Compound, Space group, Case, expt., Functional, Remark, Result
AlB2-type B2Zr, No. 191, -, volume = 10.18 Å³/atom (diffraction), PET-OMAD-S (machine-learned potential), -, cell volume per atom 10.1 Å^3/atom
cubic perovskite AlBiO3, -, -, -, LDA, -, cell volume per atom 10.3 Å^3/atom
GeS2, -, "sheet, +1.6% biaxial strain in its plane", -, GGA-PBE, -, softest optical mode frequency at q = 0 (negative if unstable) 123.7 cm-1
Al8LuMn4, No. 139, -, -, GGA-PBE, -, cell volume per atom 14.4 Å^3/atom
Sc4YN5, R-3m, -, -, PET-MAD-S 1.6 (machine-learned potential), -, cell volume per atom 11.9 Å^3/atom
Mg4S2SeTe, P3m1, -, -, GW (G0W0@PBE), -, computed smallest valence-to-conduction band gap at the same k-point 2.623 eV
Cl3Rb5Se, No. 189, -, -, LDA, -, density 2.434 g/cm^3; average nearest-neighbor distance ⟨dNN⟩ 3.117 angstrom; cell length a 10.30 angstrom; c-axis length 4.552 angstrom; Rb-site bond distance averaged over the first neighbor shell 3.167 angstrom
MoS7SeW3, No. 156, -1% uniaxial strain along [1-100], -, PBE+D3(BJ), -, average strain perpendicular to the loading direction 0.173 %
GeMg2N4Si, No. 7, +2% uniaxial strain along [100], -, LDA, -, cell volume per atom 11.1 Å^3/atom
BaHf2O6Sr, No. 225, -, -, GGA-PBEsol, -, Voigt–Reuss–Hill shear modulus 107.6 GPa; Young's modulus E in the Hill approximation 268.1 GPa; C11 364.5 GPa; C12 81.45 GPa; C44 89.51 GPa
B2Cr17Tb2, No. 12, -, -, GGA-PBE, -, cell volume per atom 13.1 Å^3/atom
Pt3Ta, No. 59, -, -, revTPSS, -, density of electronic states g(E) within roughly 0.2 eV on either side of the Fermi level 0.552 states/eV per atom
GeTe, No. 216, -, -, r²SCAN, -, energy per atom referenced to the R3m structure 315.6 meV per atom
B4NbTi, No. 191, -, -, GGA-PBEsol, -, cell volume per atom 8.7 Å^3/atom
MoS4Ta, No. 187, +2.25% shear strain between [1-100] and [11-20], -, SCAN, -, density of electronic states g(E) within roughly 0.2 eV on either side of the Fermi level 0.374 states/eV per atom
S2Se2SnTa, No. 156, -, -, PET-OMat-S (machine-learned potential), doubtful: it includes the strain energy of another functional's geometry, ΔHf -0.44 eV per atom
wurtzite OZn, No. 186, +1% uniaxial strain along [0001], "unstrained OZn (wurtzite, P63mc): electronic permittivity = 3.72 (low temperature)", GGA-PBE, doubtful, direction-averaged optical dielectric constant 5.636
MgZnO2, P3m1, -, -, GGA-PBE, -, mh* (harmonic average over directions) 1.049 m_0
BaF5Fe, No. 19, -, -, r²SCAN, -, net spin moment 0.00 μB/atom
CdS, No. 186, -, "CdS (phase not stated): refractive index = 2.5 (average); CdS (wurtzite, P63mc): electronic permittivity = 5.2 (298 K)", LDA, doubtful, direction-averaged optical dielectric constant 6.725; polarization-averaged long-wavelength refractive index 2.593
GeSc4Te7, No. 164, -0.8% biaxial strain in the (0001) plane, -, vdW-DF-cx, -, CBM effective mass 0.62 m_0
CaLiP, No. 189, -1% biaxial strain in the (0001) plane, -, HSE06@PBE, -, computed electronic band gap 2.30 eV
Mo3S8Ta, No. 187, +1.5% uniaxial strain along [0001], -, LDA, -, density of electronic states g(E) within roughly 0.4 eV on either side of the Fermi level 0.174 states/eV per atom
Au2S4SiZn, No. 121, at 6 GPa, -, r²SCAN, -, CBM effective mass 0.17 m_0
O3SrZr, No. 160, -, -, WC, -, computed smallest valence-to-conduction band gap at the same k-point 3.693 eV
Cu2NbO6Ta, No. 146, -, -, GGA-PBE, -, mh* (harmonic average over directions) 2.173 m_0
Nb2O5, No. 55, -, Nb2O5 (amorphous): band gap = 3.4 eV, HSE06@PBE, -, computed electronic band gap 4.44 eV
CdI2-type Te2Ti, -, -2.4% biaxial strain in the (0001) plane, unstrained Te2Ti (P-3m1): volume = 26.76 Å³/atom (diffraction), vdW-DF2, -, cell volume per atom 30.6 Å^3/atom
CuRhP, P-62m, -, -, GGA-PBE, -, ΔHf -0.23 eV per atom
SnGe4Se5, Cm, "-3% biaxial strain in the (001) plane, other dimensions held", -, HSE, -, computed electronic band gap 0.00 eV
AlInO3, No. 12, -, -, LDA, doubtful, mh* (harmonic average over directions) 0.881 m_0
MoS2, -, "nanosheet, +0.8% biaxial strain in its plane", -, SevenNet-l3i5 (machine-learned potential), -, energy difference ΔE with respect to the unstrained lattice 1.881 meV per atom; average in-plane stress (tensile positive) 1.260 N/m